Simulation summary

According to HSE06+D3, CdSnTe₄Tl₂ (I4̄2m) has a calculated least direct gap of 0.66 eV, a calculated band gap with spin-orbit coupling of 0.38 eV, a density of 7.81 g/cm³ and an energy above competing phases of -23 meV/atom.

According to HSE06 hybrid DFT, ClO₃SmTi (C2/m) (remark: 4f levels left out) has a calculated least direct gap of 5.02 eV.

According to HSE06 hybrid DFT, CrGdO₆Te (P3̄1c) has a calculated least direct gap of 4.57 eV and a calculated band gap with spin-orbit coupling of 4.53 eV.

According to HSE06 hybrid DFT, Sb(N3)3 (P-1) has a calculated least direct gap of 3.32 eV and a calculated band gap with spin-orbit coupling of 3.22 eV.

According to HSE06 hybrid DFT, Ge2Sb2Se5 (P-3m1) has a calculated least direct gap of 0.47 eV and a calculated band gap with spin-orbit coupling of 0.39 eV.

At the HSE06 hybrid DFT level, Ba₃O₂₀Si₄TeZn₆ (C2/m) shows a calculated least direct gap of 4.82 eV.

According to HSE06 hybrid DFT, LaPS (Pnma) has a calculated least direct gap of 1.28 eV.

According to r2SCAN meta-GGA, B₆Ba₃Ge₂O₁₆ (P1̄) has a calculated least direct gap of 5.18 eV.

According to HSE06 hybrid DFT, AlN₂Sc (Pna2₁) has a calculated least direct gap of 4.32 eV, a density of 3.44 g/cm³ and an energy above competing phases of 176 meV/atom.

At the HSE06 hybrid DFT level, GaSiO3 (P-31m) shows a calculated least direct gap of 5.44 eV and a calculated band gap with spin-orbit coupling of 5.44 eV.

At the HSE06 hybrid DFT level, Cd₄Se₃Te (Pmm2) shows a calculated least direct gap of 1.28 eV and a calculated band gap with spin-orbit coupling of 1.14 eV.

According to HSE06 hybrid DFT, galena (lead sulfide) has a calculated least direct gap of 0.88 eV and a calculated band gap with spin-orbit coupling of 0.37 eV. Experimentally, it has a smallest direct gap of 0.41 eV (rocksalt, 300 K) and a band gap of 0.4 eV (298 K).

According to r2SCAN meta-GGA, SrCu2GeS4 (P3221) has a calculated least direct gap of 1.55 eV.

At the HSE06 hybrid DFT level, Ga₂SrTe₄ (Cccm) shows a calculated least direct gap of 1.24 eV. In experiments on Ga2SrTe4 (I4/mcm), the band gap is 0.93 eV (powder, 295 K, diffuse reflectance).

At the HSE06 hybrid DFT level, cadmium metastannate (CdSnO₃) (Pnma) shows a calculated least direct gap of 2.56 eV and a calculated band gap with spin-orbit coupling of 2.56 eV. As measured, CdSnO3 (Pnma) has a band gap of 3.0 eV (powder).

According to HSE06 hybrid DFT, CsI₇La₂ (Cmmm) has a calculated least direct gap of 3.15 eV and a calculated band gap with spin-orbit coupling of 2.72 eV.

According to r2SCANh, GeV4Se8 (I-4m2) has a calculated least direct gap of 0.49 eV and a density of 5.40 g/cm³. In experiments on GeV4Se8 (cubic, F-43m), the density is 5.787 g/cm³ (calculated from X-ray cell).

According to r2SCAN meta-GGA, zinc thiogallate (ZnGa₂S₄) (P4̄2m) has a calculated least direct gap of 2.54 eV.

According to r2SCAN+U, Mn₂O₈Te₃ (C2/c) has a calculated least direct gap of 2.90 eV.

According to HSE06 hybrid DFT, AlLa₃MgO₈Sr (Amm2) has a calculated least direct gap of 4.26 eV and a calculated band gap with spin-orbit coupling of 4.16 eV.

According to HSE06+D3, MoSeS (P63mc) has a calculated least direct gap of 2.19 eV, a calculated band gap with spin-orbit coupling of 1.16 eV, a density of 6.43 g/cm³ and an energy above competing phases of 15 meV/atom. In experiments on MoSeS (P3m1), the band gap is 1.96 eV (film, 1 layer, 13 K, scanning tunnelling spectroscopy).

At the HSE06 hybrid DFT level, Mg₂N₃Ta (Cmc2₁) shows a calculated least direct gap of 4.40 eV, a calculated band gap with spin-orbit coupling of 4.19 eV, a density of 5.71 g/cm³ and an energy above competing phases of 60 meV/atom.

According to HSE06 hybrid DFT, KSn3As3 (Pnma) has a calculated least direct gap of 1.42 eV, a calculated band gap with spin-orbit coupling of 1.31 eV, a density of 4.72 g/cm³ and an energy above competing phases of -50 meV/atom.

According to HSE06 hybrid DFT, Na₂P₄SnZn₃ (Cm) has a calculated least direct gap of 0.98 eV and a calculated band gap with spin-orbit coupling of 0.98 eV.